First-principles data

Task: estimate the r2SCAN result for InSnSb (space group #156).
Answer: volume 29.5 Å³/atom

Q: What does HISS give for the (110) face of ordered Sr₀.₅Ca₁.₅Zn (space group #99) (7.9 Å film)?
A: The work function is 2.87 eV.

Q: What does r2SCAN give for a Ni(B) center in cubic boron nitride (1 in 27)?
A: The lattice constant a is 3.643 Å, the mean distance from the doped site to its 4 nearest neighbours is 1.781 Å and the change in volume per atom is 2.768 %.

When GaP0.4Sb0.6 (alloy, zinc blende, F-43m) is measured, the band gap is 1.04 eV (film, 300 K, spectroscopic ellipsometry).
Task: estimate the HSE06 result for the (010) face of ordered GaP₀.₄Sb₀.₆ (space group #44) (10.3 Å film).
Answer: calculated band gap 0.97 eV

Q: What does PBEsol give for the (001) surface of TiTa2Nb6 (space group C2/m) (15.1 Å film)?
A: The density of states within about 0.2 eV of the Fermi level is 1.417 states/eV per atom.

Task: estimate the r²SCAN+D3(BJ) result for a Si(Mg) center in magnesium germanium phosphide (MgGeP₂) (space group #122) (1 in 8).
Answer: calculated gap between filled and empty levels 0.000 eV

Q: What does PBEsol give for the (010) face of BaSrCrO₄ (space group #11) (8.7 Å film)?
A: The ionization energy is 2.98 eV.

Task: estimate the PBEsol result for a Na(Sr) center (next to 4 P and 3 Pt) in Sr₄Pt₃P (space group #25) (1 in 16).
Answer: substitution energy 1.11 eV

Q: What does r²SCAN+D3(BJ) give for Li2IrI2Br4 (space group C2/m)?
A: The energy of formation is -1.05 eV/atom.

As measured, CuO (C2/c) has a volume of 10.13 Å³/atom (diffraction).
Q: What does N12 give for copper(II) oxide (CuO) (space group #131)?
A: The volume is 10.7 Å³/atom.

Task: estimate the mBEEF result for the (001) surface of HfPtGe (space group Pnma) (11.5 Å film) (remark: doubtful).
Answer: work function 4.27 eV

Q: What does SOGGA give for the (100) face of RbMoPO₅Cl (space group #129) (9.7 Å film)?
A: The net moment is 0.11 μB/atom.

Q: What does LAK give for LiCuAg₂ZrSe₄ (space group #111) (remark: doubtful: it includes the strain energy of another functional's geometry)?
A: The energy of mixing from LiAg3ZrSe4 and LiCu3ZrSe4 in the P-43m structure is -11.18 meV/atom.

Task: estimate the MS0 result for the (010) face of ordered Mg₀.₅Cd₀.₅O (space group #59) (9.0 Å film).
Answer: electron affinity 3.31 eV

Task: estimate the r2SCAN result for a P(Sn) center in pyrite-type stannic oxide (1 in 8).
Answer: lattice constant a 5.064 Å, mean distance from the doped site to its 6 nearest neighbours 1.790 Å and change in volume per atom -2.764 %

Q: What does PBEsol+DMFT give for RuCo₄NiCu₂ (space group #71)?
A: The largest lasting moment of a d shell in the paramagnet is 0.980 μB, the largest instantaneous moment of a d shell is 1.666 μB and the mass enhancement of the quasiparticles is 2.437.

Q: What does PBEsol give for the (110) face of WCrB₂ (space group #109) (6.4 Å film)?
A: The density of states within about 0.4 eV of the Fermi level is 0.570 states/eV per atom.

Q: What does PET-OMat-S (machine-learned potential) give for Mg₂ZnCdTeSe₃ (space group #8)?
A: The volume is 28.5 Å³/atom.

Q: What does r²SCAN+rVV10 give for a neutral Cu vacancy in Sc2Cu2Bi (space group P4/mbm) (30-atom cell, from the pure elements)?
A: The defect formation energy is 0.63 eV.

Q: What does LDA give for a film with its surfaces parallel to the (100) planes of cobalt distannide (CoSn₂) (about 13 Å thick)?
A: The calculated band gap is 0.00 eV.

Task: estimate the PBEsol result for a neutral Hf vacancy in Hf4SnGe (space group P4/mcc) (24-atom cell).
Answer: density of states within about 0.4 eV of the Fermi level 0.700 states/eV per atom

Q: What does r2SCAN give for the (100) face of niobium dioxide (NbO₂) (space group #2) (8.3 Å film)?
A: The density of states within about 0.2 eV of the Fermi level is 0.310 states/eV per atom.

Q: What does sX-LDA give for Ca₄Zn₂N₂BiSb (space group #139) (remark: doubtful: it includes the strain energy of another functional's geometry)?
A: The energy of mixing from Ca2ZnNSb and Ca2ZnNBi in the P4/mmm structure is 1.733 meV/atom.

Task: estimate the r2SCAN result for BaSr₃Ta₄Ir₄ (space group #107).
Answer: density 9.978 g/cm³, mean distance to the nearest neighbour 2.881 Å, lattice constant a 6.410 Å, lattice constant c 15.33 Å, mean distance from Sr to its 14 nearest neighbours 3.675 Å and mean distance from Ba to its 14 nearest neighbours 3.715 Å